Calculated properties

NbMoS4 (Amm2) was studied in rVV10, where its N(E) within ~0.2 eV of EF equals 0.547 states/eV per atom.
Within GGA-PBEsol, BaZnSn (C2/m) is found to have a N(E) within ~0.2 eV of EF of 0.180 states/eV per atom, a polycrystalline shear modulus in the Voigt-Reuss-Hill approximation of 28.42 GPa, an isotropic Young's modulus in the Voigt–Reuss–Hill (VRH) scheme of 68.23 GPa, an orientationally averaged unscreened plasma frequency of 2.071 eV, a direction-averaged resistivity scaling figure of merit (ρ0λ) of 71.54 10⁻¹⁶ Ω m² and a Poisson's ratio νH in the Hill approximation of 0.201.
AuF2 (Cmce) (-2% uniaxial strain parallel to [001]) was studied in r2SCAN+D3(BJ), where its N(E) within ~0.2 eV of EF equals 0.454 states/eV per atom, its strain energy per atom equals 0.401 meV per atom and its uniaxial stress (+ tensile, − compressive) equals -0.408 GPa.
AgZrZnSn (Pmmm) (at the lattice parameters of MgZrZnSn) was studied in HSEsol, where its N(E) within ~0.2 eV of EF equals 0.281 states/eV per atom and its Fermi velocity averaged over the Fermi surface equals 7.672 10⁵ m/s.
SnPbGe3Si3 (Pm) (-2% biaxial strain parallel to (001)) was studied in r2SCAN+SOC, where its N(E) within ~0.2 eV of EF equals 0.063 states/eV per atom.
Within OFR2, SrMg3Ag2 (P6/mmm) is found to have a N(E) within ~0.2 eV of EF of 0.524 states/eV per atom.
Within r2SCAN+D3(BJ), Sr2Ru4Si2AsP (Amm2) (-2% uniaxial strain parallel to [010]) is found to have a N(E) within ~0.2 eV of EF of 0.447 states/eV per atom, a strain energy per atom of 5.890 meV per atom and a uniaxial stress (+ tensile, − compressive) of -5.300 GPa.
Heusler TiCo2Al (Fm-3m) was studied in r2SCAN+SOC, where its N(E) within ~0.2 eV of EF equals 0.296 states/eV per atom, its largest local spin magnetic moment μ_spin equals 0.809 Bohr magnetons and its highest atom-resolved orbital moment mL in absolute value equals 0.017 Bohr magnetons. Experiment gives it an ordered moment of 0.35 μB (for Co).
Within SCAN+rVV10, TaSnS3Te (P3m1) is found to have a N(E) within ~0.2 eV of EF of 0.572 states/eV per atom.
rocksalt BeTe was studied in HSE12, where its N(E) within ~0.2 eV of EF equals 0.184 states/eV per atom and its Fermi velocity averaged over the Fermi surface equals 7.060 10⁵ m/s.
MoCu4Al3 (P4/mmm) (at the lattice parameters of MoRu4Al3) was studied in r2SCAN+rVV10, where its N(E) within ~0.2 eV of EF equals 0.453 states/eV per atom, its spin polarization around the Fermi energy equals 40.19 % and its largest local spin magnetic moment μ_spin equals 1.090 Bohr magnetons.
SrLaAu2Sb2 (P-3m1) was studied in HSE, where its N(E) within ~0.2 eV of EF equals 0.304 states/eV per atom.
MgScZnNi (F-43m) was studied in HSE, where its N(E) within ~0.2 eV of EF equals 0.499 states/eV per atom, its Fermi velocity averaged over the Fermi surface equals 6.634 10⁵ m/s, its polycrystalline shear modulus in the Voigt-Reuss-Hill approximation equals 40.89 GPa, its isotropic Young's modulus in the Voigt–Reuss–Hill (VRH) scheme equals 105.6 GPa, its elastic stiffness c11 equals 118.6 GPa and its elastic stiffness c12 equals 67.16 GPa.
Within LDA, SiSe2F5 (C2/m) (+0.75% [100]/[010] shear strain) is found to have a N(E) within ~0.2 eV of EF of 0.128 states/eV per atom.
Within GGA-PBEsol, Hf5Al2 (C2/m) (at 6 GPa) is found to have a N(E) within ~0.2 eV of EF of 0.859 states/eV per atom.
Within MS-PBEl, ZrIr2As2 (I4/mmm) is found to have a N(E) within ~0.2 eV of EF of 0.409 states/eV per atom.
BaPtSi3 (I4mm) was studied in LDA, where its N(E) within ~0.2 eV of EF equals 0.317 states/eV per atom.
Within rev-vdW-DF2, Ru2Si (I4/mmm) (at the lattice parameters of Pt2Si) is found to have a N(E) within ~0.2 eV of EF of 1.274 states/eV per atom and a Fermi velocity averaged over the Fermi surface of 4.469 10⁵ m/s.
TaAl (P21/m) was studied in MS-B86bl, where its N(E) within ~0.2 eV of EF equals 0.493 states/eV per atom and its Fermi velocity averaged over the Fermi surface equals 4.240 10⁵ m/s.
Within r²SCAN, NiSn (P6/mmm) is found to have a N(E) within ~0.2 eV of EF of 0.610 states/eV per atom.
Mg3Ni2Cu (Cmmm) was studied in r²SCAN (remark: doubtful), where its N(E) within ~0.2 eV of EF equals 0.429 states/eV per atom.
SrLuZn2Si2 (P-3m1) was studied in LDA, where its N(E) within ~0.2 eV of EF equals 0.503 states/eV per atom.
HfNbN2 (Pmma) was studied in r²SCAN, where its N(E) within ~0.2 eV of EF equals 0.420 states/eV per atom.
Pd3Zn (I4/mmm) was studied in r²SCAN, where its N(E) within ~0.2 eV of EF equals 0.729 states/eV per atom and its Fermi velocity averaged over the Fermi surface equals 2.991 10⁵ m/s.
Within HISS, 2H-NbSe2 (P63/mmc) (+4.5% biaxial strain in the (0001) plane, other dimensions held) is found to have a N(E) within ~0.2 eV of EF of 0.890 states/eV per atom.
Within HSEsol, ScMo5 (C2/m) (+0.75% biaxial strain parallel to (001)) is found to have a N(E) within ~0.2 eV of EF of 0.541 states/eV per atom, a strain energy per atom of 2.528 meV per atom and a mean in-plane normal stress in the tension-positive convention of 3.236 GPa.
rhombohedral LaFeO3 (R-3c) (+2.4% biaxial strain in the (0001) plane) was studied in GGA-PBEsol, where its N(E) within ~0.2 eV of EF equals 0.542 states/eV per atom, its spin polarization around the Fermi energy equals -64.47 % and its largest local spin magnetic moment μ_spin equals 2.662 Bohr magnetons. Measurements on unstrained LaFeO3 (Pnma) find an ordered moment of 4.6 μB (for Fe).
Within HSE, NbCoNiSi2 (I-4m2) is found to have a N(E) within ~0.2 eV of EF of 0.229 states/eV per atom, a spin polarization around the Fermi energy of -38.77 % and a largest local spin magnetic moment μ_spin of 1.478 Bohr magnetons.
Within r²SCAN, MnAg2 (P4/nmm) (remark: not the ground state) is found to have a N(E) within ~0.2 eV of EF of 0.513 states/eV per atom, a polycrystalline shear modulus in the Voigt-Reuss-Hill approximation of 33.92 GPa, an isotropic Young's modulus in the Voigt–Reuss–Hill (VRH) scheme of 87.45 GPa, an elastic stiffness c11 of 151.7 GPa, an elastic stiffness c12 of 26.79 GPa and an elastic stiffness c13 of 51.57 GPa.
Within LDA, NbCo4Al (F-43m) is found to have a N(E) within ~0.2 eV of EF of 1.166 states/eV per atom.
Mg4AuCu (I422) was studied in HSE, where its N(E) within ~0.2 eV of EF equals 0.312 states/eV per atom.
BaNiSn2 (R-3m) was studied in r²SCAN, where its N(E) within ~0.2 eV of EF equals 0.416 states/eV per atom, its Fermi velocity averaged over the Fermi surface equals 5.867 10⁵ m/s, its orientationally averaged unscreened plasma frequency equals 3.989 eV, its ωp (basal plane) equals 4.479 eV, its ħω_p,c equals 2.761 eV and its direction-averaged resistivity scaling figure of merit (ρ0λ) equals 20.36 10⁻¹⁶ Ω m².